Computed values

Q: What does DFT (PBE) give for SnC [R3m, #160] ((0001) in-plane biaxial strain of -0.75%)?
A: The calculated direct gap E$_g$,dir is 0.731 eV.

Q: What does DFT (PBEsol) give for SnSi$_4$C$_5$ [P3m1, #156] (uniaxial strain ∥ [1$\bar{1}$00]: +2%)?
A: The calculated direct gap E$_g$,dir is 2.405 eV.

Q: What does DFT (PBEsol) give for In$_2$Ba$_2$O$_5$ [Ima2, #46]?
A: The calculated direct gap E$_g$,dir is 0.982 eV.
Experiment gives it an optical gap of 2.94 eV (at an unstated temperature, by diffuse reflectance spectroscopy, on a polycrystal).

Task: estimate the DFT (PBE) result for Cs3ZnCl5 [I4/mcm] (+3% uniaxial strain along [110], other dimensions held).
Answer: calculated direct gap E$_g$,dir 4.425 eV

Q: What does DFT (PBE) give for HfZrO4 [Cmmm]?
A: The calculated direct gap E$_g$,dir is 3.714 eV.

Task: estimate the DFT (PBEsol) result for alpha-cristobalite GaPO$_4$ (uniaxial strain ∥ [010]: +1.6%).
Answer: calculated direct gap E$_g$,dir 4.536 eV
Experimentally, unstrained GaPO4 (P3121) has a band gap of 7.1 eV.

Q: What does HSE06+D3(BJ) give for Al$_2$PAs [R3m, #160] (in the Ga$_2$PAs lattice)?
A: The calculated direct gap E$_g$,dir is 2.996 eV.

Task: estimate the HSE06@PBE result for lanarkite (Pb$_2$SO$_5$) ((001) in-plane biaxial strain of -1%).
Answer: calculated direct gap E$_g$,dir 4.552 eV